C2S [C2/c] by WC => calculated Eg^dir 4.643 eV
O6 Sc3 Y1 [P3m1] by DD-r²SCANH => calculated Eg^dir 6.516 eV
MgCd4S2Se3 [R3m] by DSH+SOC => calculated Eg^dir 2.179 eV
MgMoO4 [C2/c] by DD-r²SCANH => calculated Eg^dir 5.553 eV; vs experiment: MgMoO4 (C2/m): optical gap = 4.97 eV (the energy at which the edge's Urbach tails converge, from 100 to 500 K, by optical absorption, on a single crystal)